Calculations on the (20-1) face of monoclinic PON (phosphoryl nitride) (space group Cc, no. 9) with r2SCAN+rVV10 yield an E<sub>surf</sub> of 1.62 J/m2.

With r2SCAN, we obtain for monoclinic Ca<sub>2</sub>VWO<sub>6</sub> (space group P2<sub>1</sub>/c, no. 14) a theoretical density of 5.92 g/cm^3, a formation energy ΔE<sub>cp</sub> relative to the most competing phases of -12 meV atom⁻¹ and a cohesive energy per atom of 6.29 eV/atom.

Calculations on orthorhombic Ta<sub>3</sub>BN<sub>2</sub> (space group Immm, no. 71) (temperature: 300) with PET-MAD, anharmonic (SCPH), on a structure that the potential relaxed and DFT didn't yield a minimum static SCPH frequency in the supercell at room temperature with a machine-learning interatomic potential of 43 1/cm, a static ω of the softest cell-doubling phonon (T = 300 K, SCPH, ML potential) of 60 1/cm, a degree of anharmonicity at room temperature with zero-point vibrations included (SCPH, ML potential) of 0.24, a MLIP-based SCPH lattice vibrational free energy at room temperature of 24.5 meV atom⁻¹, a dynamical stabilization temperature (SCPH, machine-learned potential) of 0.0 K and a degree of anharmonicity σ at room temperature from SCPH with a machine-learning interatomic potential, neglecting zero-point vibrations of 0.24.

With r2SCAN, we obtain for Hg3(AsO4)2 (space group P21/c) a compression modulus of 52 GPa.

With r2SCAN, we obtain for CaMnSe2 (space group P-4m2) an atomic volume of 29.7 A^3/atom.

Calculations on freieslebenite AgPbSbS<sub>3</sub> with r2SCAN+rVV10 yield a theoretical band gap of 1.34 eV. In experiments on it, the band gap is 1.5 eV (freieslebenite).

With r2SCAN, we obtain for the (001) face of tetragonal RbRhP (space group P4/nmm, no. 129) an E<sub>surf</sub> of 0.16 J/m2.

Calculations on CuPtO2 (space group Pmmm) with r2SCAN yield a shear modulus G of 31 GPa and a Young's modulus (Y) of 87 GPa.

Calculations on rhombohedral Mg<sub>2</sub>GeO<sub>4</sub> (magnesium orthogermanate) (space group R-3, no. 148) with HSE06 yield an atomic volume of 13.4 A^3/atom. Experiment gives Mg2GeO4 (Fd-3m) a volume of 10.01 Å³/atom (diffraction).

Calculations on the (001) surface of AgZnInSe3 (space group I-42d) with r2SCAN yield an E<sub>surf</sub> of 0.44 J/m2.

Calculations on orthorhombic SmTi<sub>4</sub>N<sub>6</sub> (space group Cmcm, no. 63) with r2SCAN yield a theoretical density of 6.01 g/cm^3, a formation energy ΔE<sub>cp</sub> relative to the most competing phases of -30 meV atom⁻¹ and a total density of states (TDOS) at E<sub>F</sub> of 0.16 per eV per atom.

With anisotropic Eliashberg theory in r2SCAN, we obtain for monoclinic Pd<sub>8</sub>GaGe<sub>2</sub> (space group C2/m, no. 12) an anisotropic Migdal–Eliashberg critical temperature T<sub>c</sub> calculated with r²SCAN of 0.5 K.

With r2SCAN, we obtain for BiSbTeSe2 (space group R3m) an optical dielectric constant of 20.99. As measured, BiSbTeSe2 (alloy, R-3m) has an electronic permittivity of 35 (in the basal plane, infrared reflectance and interference fringes).

Calculations on orthorhombic Ca<sub>2</sub>MgPd<sub>2</sub> (space group Immm, no. 71) (wavelength: 633, thickness: 10) with PBEsol yield a b* of 2, a C* (CIE L*C*h) of 9, a fraction of incident solar radiation absorbed by a flat surface of 37 %, a visible light transmittance of a film 10 nm thick of 45 %, a bandwidth of hyperbolic dispersion of 0.00 eV and a polarization contrast in reflectance at 633 nm of 17 points.

Calculations on Y3WO7 (space group Cmcm) with r2SCAN+U yield a lowest optic-mode frequency ω<sub>opt</sub>,min of 13 1/cm.

With r2SCAN, we obtain for monoclinic NaMgScWO<sub>6</sub> (space group P2<sub>1</sub>, no. 4) a net magnetization of 0.00 μB/atom.

Calculations on the (001) face of monoclinic Er<sub>2</sub>Te<sub>4</sub>O<sub>11</sub> (space group C2/c, no. 15) with r2SCAN yield an E<sub>surf</sub> of 0.30 J/m2.

With HSEsol, we obtain for monoclinic ordered Mg<sub>0.5</sub>Cd<sub>0.5</sub>Te<sub>0.25</sub>Se<sub>0.75</sub> (space group C2, no. 5) (remark: without LO-TO splitting) a highest phonon wavenumber at q = 0 (without LO–TO splitting) of 290 1/cm.

With HSE06, we obtain for ZnGa2TeSe3 (space group P2/m) a theoretical smallest direct gap of 1.33 eV.

Calculations on tetragonal CdSnSb<sub>2</sub> (space group I-42d, no. 122) (wavelength: 555, thickness: 200) with PBEsol yield a power reflection coefficient at 555 nm of 41 %, a negative of the ratio of the real to the imaginary part of the permittivity at 555 nm of 0.00, a L* of 70.4, an a* (+ red, − green) of -1, a b* of -4 and a C* (CIE L*C*h) of 4.

With phonons alone in PBEsol, at 300 K, we obtain for orthorhombic Sc<sub>3</sub>CO<sub>2</sub> (space group Immm, no. 71) an electron mean free path at room temperature of 12.3 nm.

With r2SCAN, we obtain for the (001) face of orthorhombic LaS<sub>2</sub> (lanthanum disulphide) (space group Pnma, no. 62) an E<sub>surf</sub> of 0.63 J/m2.

With HSE06, we obtain for Ga5As3Te3 (space group Cm) a theoretical band gap of 0.94 eV.

Calculations on Gd2Si2O7 (space group P-1) with r2SCAN (remark: the magnetic order is undecided) yield a net magnetization of 0.00 μB/atom.

With an optimally tuned hybrid (PBE-based), we obtain for BiTeO4 (space group Cc) a tuned short-range exact-exchange admixture of 22.2 % and a spread of the WF selected for tuning of 1.00 Å².

Calculations on the (100) surface of Pd2Ga (space group Pnma) with r2SCAN yield a work function Φ of 4.36 eV.

Calculations on orthorhombic BaSiN<sub>2</sub> (space group Cmce, no. 64) with Boltzmann equation in r2SCAN yield an off-diagonal fraction κ<sub>OD</sub>/κ<sub>L</sub> at room temperature (BTE, r2SCAN) of 3.01 %, a ratio of κ<sub>L</sub> in the most conductive direction to that in the least conductive at room temperature (Boltzmann transport, r²SCAN) of 2.59, a lowest directional κ<sub>L</sub> at room temperature (r2SCAN, phonon BTE) of 3.85 W/m-K, a mean relative phonon linewidth at room temperature (BTE, r2SCAN) of 1.28 % and a κ<sub>l</sub>,avg at room temperature (r²SCAN) of 7.64 W/m-K.

Calculations on hexagonal AlB<sub>2</sub> (aluminium diboride) (space group P6/mmm, no. 191) (wavelength: 215, thickness: 10) with r2SCAN, for the best-conducting or the mean polarisation yield a first plasmon energy E<sub>p</sub> (best-conducting or mean polarisation) of 3.10 eV and an interband onset energy (interband ε₂ = 1, best-conducting or average polarisation) of 3.80 eV.

Calculations on tetragonal BaSe<sub>2</sub>S (space group P-42<sub>1</sub>m, no. 113) with derived from HSE06 and from r2SCAN's bands fitted to HSE06's (with spin-orbit coupling) yield a bandgap calculated with spin–orbit coupling (SOC) of 1.86 eV.

Calculations on monoclinic Sr<sub>4</sub>Ta<sub>25</sub>O<sub>40</sub> (space group P2/m, no. 10) with r2SCAN yield a net magnetization of 0.00 μB/atom.

With r2SCAN+rVV10, we obtain for cubic ordered In<sub>0.25</sub>Ga<sub>0.75</sub>Sb (space group P-43m, no. 215) a net magnetization of 0.00 μB/atom.

With r2SCAN, we obtain for La4Ni3O10 (space group Cmce) an atomic volume of 12.2 A^3/atom. Experimentally, La4Ni3O10 (Cmce) has a volume of 12.16 Å³/atom (diffraction).